Computed values

HSE06 run on magnesium scandium selenide (MgSc2Se4) (I-4, no. 82) finished: atomic volume = 29.9 Å3/atom
r2SCAN+D3(BJ) run on SnPt4Te10 (C2/m, no. 12), at p = 3 GPa finished: atomic volume = 24.8 Å3/atom
PBEsol run on Ba2AlGeP (P2_1/m, no. 11) finished: atomic volume = 31.5 Å3/atom
r2SCAN+D3(BJ) run on C16H6F4N2O2 (P2_1/c, no. 14), at p = 4 GPa finished: atomic volume = 8.7 Å3/atom; vs measured: C16H6F4N2O2 (P21/c) at ambient pressure: volume = 10.29 Å³/atom (100 K, diffraction)
PET-OMat-S (machine-learned potential) run on YSiGe (P-6m2, no. 187), 33% unlike-species pairs, P-6m2 ordering finished: atomic volume = 20.5 Å3/atom
r2SCAN+D3(BJ) run on C12H12Br2Cl2AuN2 (P-1, no. 2), under uniaxial strain of +1.2% in the [100] direction finished: atomic volume = 12.4 Å3/atom
EAM (force field) run on FeCo2Ni9 (P4/mmm, no. 123), at p = 2 GPa finished: atomic volume = 10.9 Å3/atom
LDA run on ZnIr2Ge (Fm-3m, no. 225) finished: atomic volume = 13.4 Å3/atom
r2SCAN run on ordered Cs0.75Rb0.25SnBi (Cm, no. 8) finished: atomic volume = 43.4 Å3/atom
MS-PBEl run on SrCrFeP2 (I-4m2, no. 119) finished: atomic volume = 17.7 Å3/atom
MACE-MPA-0 (machine-learned potential) run on Ti2MoRh (Pm-3m) finished: atomic volume = 15.2 Å3/atom
PBEsol run on HfMn2Al5 (I4/mmm, no. 139) finished: atomic volume = 14.7 Å3/atom
r2SCAN+rVV10 run on Ga4N2PSb (Cm, no. 8) finished: atomic volume = 17.3 Å3/atom
PET-OMat-S (machine-learned potential) run on MoCo3SiGe3 (P1), at 7.5 GPa finished: atomic volume = 12.7 Å3/atom
MACE-MPA-0 (machine-learned potential) run on ordered Cu2ZnSi0.5Ge0.5S4 (C2, no. 5), under uniaxial strain of +3% in the [010] direction finished: atomic volume = 18.9 Å3/atom
r2SCAN run on spinel nickel cobalt sulfide, ε_biax = -2% in the (001) plane finished: atomic volume = 14.0 Å3/atom
HSE06 run on rock-salt yttrium monoselenide (Fm-3m, no. 225), under uniaxial strain of -0.8% in the [001] direction finished: atomic volume = 23.5 Å3/atom; vs measured: unstrained YSe (Fm-3m): volume = 23.19 Å³/atom (diffraction)
PBEsol run on Si3GeSn2 (P3m1, no. 156), ε_biax = -3% in the (0001) plane finished: atomic volume = 23.7 Å3/atom
PET-OMat-S (machine-learned potential) run on manganese mononitride (MnN) (I4/mmm, no. 139), ε_biax = -1% in the (001) plane finished: atomic volume = 8.3 Å3/atom
PBEsol run on Mg2SnS4 (I-42m, no. 121) finished: atomic volume = 24.9 Å3/atom
r2SCAN run on hexagonal lanthanum oxysulfide (P-3m1, no. 164) finished: atomic volume = 19.8 Å3/atom; vs measured: volume = 19.70 Å³/atom (diffraction)
MACE-MPA-0 (machine-learned potential) run on ordered Cs0.5Rb1.5PBr5 (Pmm2, no. 25), at p = 1.5 GPa finished: atomic volume = 34.6 Å3/atom
SevenNet-l3i5+D3(BJ) (machine-learned potential) run on BaCaPb (Pnma) finished: atomic volume = 38.0 Å3/atom
PET-MAD-S 1.6+D3(BJ) (machine-learned potential) run on Br (Cmce) finished: atomic volume = 31.3 Å3/atom; vs measured: volume = 31.89 Å³/atom (5 K, diffraction)